MACE-MPA-0 (machine-learned potential) predicts that Fe$_{5}$V$_{2}$ [No. 139] has a volume of 12.1 Å³/atom.
HSEsol predicts that a (101)-oriented Hf$_{2}$Ir$_{3}$Mg surface [No. 123] (t$_{film}$ = 12.0 Å) has a work function of 3.57 eV.
PET-MAD-S 1.6 (machine-learned potential) gives Ge$_{2}$PbSSn$_{2}$Te$_{4}$ [No. 1] a transverse speed of sound in a polycrystal of 1.584 km/s and an elastic Debye temperature of 166.2 K.
WC gives a film with its surfaces parallel to the (110) planes of InMg$_{3}$Zn$_{2}$ (around 9 Å in thickness, indices relative to the ordered structure's axes) a calculated band gap of 0.00 eV.
DFT (PBEsol) predicts that a neutral V$_{Sn}$ center (site 3 of 3) in InNi$_{2}$Sn [No. 25] (simulation box of 24 atoms) has a density of states within about 0.4 eV of the Fermi level of 0.551 states/eV per atom.
DFT (r2SCAN) gives Ag$_{2}$Co$_{2}$Cu [No. 160] a density of states within about 0.2 eV of the Fermi level of 0.537 states/eV per atom, a spin polarisation near the Fermi level of -51.54 % and a largest spin moment on one atom of 2.067 μB.
DFT (r2SCAN) predicts that a (10$\bar{1}$0)-oriented CuMg$_{5}$ surface [No. 189] (t$_{film}$ = 9.2 Å) has a work function of 3.52 eV.
DFT-LDA gives a (100)-oriented Ag$_{2}$Al$_{2}$Ba surface [No. 139] (t$_{film}$ = 6.7 Å) a density of states within about 0.2 eV of the Fermi level of 0.421 states/eV per atom.
MACE-MPA-0 (machine-learned potential) predicts that GaNi$_{8}$Pt$_{2}$ [No. 12] has a lowest optical phonon at the zone centre (negative if imaginary) of 95.36 cm⁻¹.
DFT (r2SCAN) predicts that Au$_{5}$Cu$_{8}$Pd [No. 65] has a density of states within about 0.4 eV of the Fermi level of 0.278 states/eV per atom.
HISS predicts that a Sn$_{Ca}$ center in scheelite-type CaMoO$_{4}$ (1 of 4 replaced) has a calculated widest gap near the Fermi level of 3.758 eV and a calculated gap between filled and empty levels of 3.758 eV. When undoped CaMoO4 (tetragonal scheelite, I41/a) is measured, the band gap is 3.79 eV (powder, UV-vis diffuse reflectance).
HISS predicts that the (010) surface of Ag2HgGeS3Te [Cm] (4.0 Å film) (remark: doubtful: it includes the strain energy of another functional's geometry) has a surface energy of 0.36 J/m2.
AM05 gives ScSi [No. 62] a density of states within about 0.4 eV of the Fermi level of 0.521 states/eV per atom.
rVV10 predicts that Sn substituting for Al in V2Ir3Al [P4/mmm] (1 in 4) has a density of states within about 0.4 eV of the Fermi level of 0.799 states/eV per atom.
DFT (PBEsol) gives a (110)-oriented MnTiVW surface [No. 216] (t$_{film}$ = 6.4 Å) a surface energy of 2.96 J/m2.
DFT-LDA predicts that the (110) surface of Y2RuNi [P4/mmm] (7.1 Å film) (remark: doubtful: it includes the strain energy of another functional's geometry) has a surface energy of 1.87 J/m2.